## Th3As4 in I-43d
HSE results
calculated widest band gap in the vicinity of the Fermi level: 0.608 eV
calculated E_gap (HOMO-LUMO): 0.608 eV
experiment: band gap = 0.43 eV (experimental value quoted from the Gmelin handbook)

## CsTe4 in P21/c, neutral Te interstitial, 40-atom cell
HSE results
calculated widest band gap in the vicinity of the Fermi level: 0.989 eV
calculated E_gap (HOMO-LUMO): 0.989 eV

## NiBa4O6 in R-3c, neutral vacant Ba site (Va_{Ba}) (6-fold site), calculated in a cell of 44 atoms
HSE results
calculated widest band gap in the vicinity of the Fermi level: 1.807 eV
calculated E_gap (HOMO-LUMO): 0.000 eV
net magnetic moment of the simulation cell (spin only): 2 Bohr magnetons
largest on-site spin moment: 0.339 Bohr magnetons

## In3Sc5N8 in Fmm2
DD-RSH-CAM results
calculated widest band gap in the vicinity of the Fermi level: 2.809 eV
calculated E_gap (HOMO-LUMO): 2.809 eV

## alpha-CaF2, Hf-on-Ca substitution (Hf_{Ca}), 1/8 substitution
HSE results
calculated widest band gap in the vicinity of the Fermi level: 8.009 eV
calculated E_gap (HOMO-LUMO): 0.905 eV
net magnetic moment of the simulation cell (spin only): 2 Bohr magnetons
experiment: undoped CaF2 (fluorite, Fm-3m): band gap = 12.0 eV

## MgPbBr4 in P2/m
HSE06+D3(BJ) results
calculated widest band gap in the vicinity of the Fermi level: 3.773 eV
calculated E_gap (HOMO-LUMO): 3.773 eV

## Li2KAs in R-3m
r²SCAN results
calculated widest band gap in the vicinity of the Fermi level: 0.898 eV
calculated E_gap (HOMO-LUMO): 0.898 eV

## chalcopyrite SnZnP2, Zr-on-Zn substitution (Zr_{Zn}), 1/10 substitution
r²SCAN results
calculated widest band gap in the vicinity of the Fermi level: 0.853 eV
calculated E_gap (HOMO-LUMO): 0.065 eV
experiment: SnZnP2 (chalcopyrite, I-42d): band gap = 1.45 eV (300 K, direct, undoped)

## MgCaPO4F in C2/c, neutral vacant P site (Va_{P}), calculated in a cell of 48 atoms
GGA-PBEsol results
calculated widest band gap in the vicinity of the Fermi level: 2.589 eV
calculated E_gap (HOMO-LUMO): 0.880 eV

## CuRb2Cl2Br2 in P2_1/c
PBEsol+D3(BJ) results
calculated widest band gap in the vicinity of the Fermi level: 3.178 eV
calculated E_gap (HOMO-LUMO): 0.000 eV
experiment: CuRb2Cl2Br2 (Cmce): optical gap = 1.88 eV (powder, called the band gap by the source)

## HfS2, sheet
HSE results
calculated widest band gap in the vicinity of the Fermi level: 2.184 eV
calculated E_gap (HOMO-LUMO): 2.184 eV

## ZnHgSe2 in P-4m2, neutral O interstitial defect (O_{i}), calculated in a cell of 32 atoms
r2SCAN+D3(BJ)-ATM results
calculated widest band gap in the vicinity of the Fermi level: 0.405 eV
calculated E_gap (HOMO-LUMO): 0.405 eV

## Ga2InAs3 in P-4m2
HSE results
calculated widest band gap in the vicinity of the Fermi level: 0.809 eV
calculated E_gap (HOMO-LUMO): 0.809 eV

## Sn2Pb3S4Se in Imm2, neutral vacant Sn site (Va_{Sn}) (site 2 of 2), calculated in a cell of 30 atoms
HSE results
calculated widest band gap in the vicinity of the Fermi level: 0.284 eV
calculated E_gap (HOMO-LUMO): 0.284 eV

## wurtzite CdS, Mo-on-Cd substitution (Mo_{Cd}), 1/18 substitution
r2SCAN0 results
remark: doubtful
calculated widest band gap in the vicinity of the Fermi level: 1.261 eV
net magnetic moment of the simulation cell (spin only): 2 Bohr magnetons
largest on-site spin moment: 2.314 Bohr magnetons
experiment: undoped CdS (wurtzite, P63mc): band gap = 2.42 eV (at Γ)

## Ti2ScYO7 in C2, N-on-O substitution (N_{O}) (site 3 of 4), with 4.76% nitrogen
HSE results
remark: doubtful
calculated widest band gap in the vicinity of the Fermi level: 2.223 eV